Simulation summary

monoclinic zinc tungsten oxide by HSE06 → lattice constant a 4.704 Å, lattice constant b 5.747 Å, lattice constant c 4.928 Å, density 7.809 g/cm³, mean distance to the nearest neighbour 1.870 Å, mean distance from Zn to its 6 nearest neighbours 2.124 Å; vs measured: a = 4.68, b = 5.712, c = 4.933 Å (wolframite, powder x-ray diffraction, on the paper's own axes), density 7.87 g/cm³